DFT results

| compound | space group | case | theory | mean atomic volume [Å^3/atom] | experiment |
|---|---|---|---|---|---|
| diamond (carbon) | - | pressure: 8 GPa | GFN1-xTB (tight binding) | 5.5 | C (Fd-3m) at ambient pressure: volume = 5.67 Å³/atom (293 K, diffraction) |
| ordered AlAs0.5Sb0.5 | P3m1 | under uniaxial strain of +3% in the [1-100] direction | PET-OMat-S (machine-learned potential) | 27.2 | - |
| HgSiNP | P-6m2 | - | rev-vdW-DF2 | 19.6 | - |
| ordered Mg0.5Zn0.5Te | P3m1 | +2.4% biaxial strain parallel to (0001) | PBE+D3 | 31.8 | - |
| In2NSb | P3m1 | - | PBEsol | 23.5 | - |
| CaSi6N8 | Imm2 | - | PET-MAD-S 1.6 (machine-learned potential) | 11.7 | - |
| AlInPAs | R3m | -2% biaxial strain parallel to (0001) | PBEsol | 23.4 | - |
| vanadium manganese silicide VMn2Si12 | C2/c | - | PBE | 14.1 | - |
| intermetallic Ag2CuAl | P4/mmm | pressure: 16 GPa | SevenNet-0 (machine-learned potential) | 14.0 | - |
| ScB3N4 | Imm2 | - | PBE+D3(BJ) | 10.4 | - |
| strontium niobium tungsten oxide Sr2NbWO6 | P4/m | pressure: 8 GPa | PET-OMat-S (machine-learned potential) | 13.1 | - |
| 2H-NbLiS2 | - | under uniaxial strain of -3.6% in the [11-20] direction | CHGNet 0.3.0 (machine-learned potential) | 15.7 | unstrained NbLiS2 (P63/mmc): volume = 15.49 Å³/atom (diffraction) |
| scandium indium aluminum nitride ScInAlN3 | Imm2 | under uniaxial strain of +2.4% in the [001] direction | PBEsol | 10.9 | - |
| lanthanum chromium germanide LaCrGe3 | P6_3/mmc | nonmagnetic calculation | PBE | 18.9 | LaCrGe3 (P63/mmc): volume = 19.20 Å³/atom (295 K, diffraction) |
| Ag2CoSn | Fm-3m | - | PBEsol | 16.5 | - |
| ordered Zr0.75Ti0.25N | Pm-3m | - | PET-OMat-S (machine-learned potential) | 11.6 | - |